r2SCAN+U+rVV10 gives NiICl in C2/m, monoclinic a calculated smallest direct band-gap energy E_g,dir of 1.66 eV and a calculated electronic band gap E_g with SOC included of 1.51 eV.

r²SCAN gives La3Pd2Zn9 in Immm, orthorhombic a Zn–Zn nearest-neighbor distance of 2.58 angstrom, a nearest-neighbour bond length d(Pd–Zn) of 2.60 angstrom and a nearest-neighbour bond length d(La–Zn) of 3.08 angstrom.

r²SCAN predicts that BaMg2Ag2 in I4/mmm, tetragonal has a bare intraband plasma frequency ħω_p of 4.82 eV, a smallest eigenvalue of the unscreened plasma frequency tensor of 4.27 eV, an energy of the lowest plasmon mode of 8.12 eV, a −Re(ε)/Im(ε) at a wavelength of 633 nm of 1.2, a solar absorptance of an opaque sample of 24 % and a visible light transmission (VLT) through a 10 nm film of 37 %.

Experiment gives GdLu3S6 (P21/m) a volume of 22.55 Å³/atom (diffraction). r²SCAN predicts that GdLu3S6 in P21/m, monoclinic has a V/N of 22.2 Å3/atom.

r2SCAN+rVV10 gives C15H21NO2 in P-1 a V/N of 8.0 Å3/atom.

r²SCAN gives ScMn3C2 in Amm2, orthorhombic a V/N of 11.7 Å3/atom.

r²SCAN gives Dy3CuSnS7 in P63, hexagonal a nearest-neighbour bond length d(Cu–S) of 2.21 angstrom, a nearest-neighbour bond length d(Sn–S) of 2.38 angstrom and a nearest-neighbour bond length d(Dy–S) of 2.72 angstrom.

r2SCAN+U+rVV10 gives FeCl2 in C2/m, monoclinic a conduction-band effective mass of 2.20 mₑ.

r2SCAN+SOC gives TlSeS in C2, monoclinic a SOC-corrected r2SCAN band gap of 0.95 eV.

r2SCAN+U predicts that BaV(AsO4)2 in C2/m, monoclinic has a hole effective mass along the b axis of 3.5 mₑ, an effective mass of holes along c* of 4.6 mₑ and a hole mass along the a-axis of 10 mₑ.

r²SCAN gives Bi5Zr2O12 in C2/m, monoclinic a ρ of 8.06 g/cm^3.

r2SCAN+rVV10 gives ordered BeBr1.5Cl0.5 in Cm, monoclinic an energy separation ΔE to the next valence band of 0.34 eV.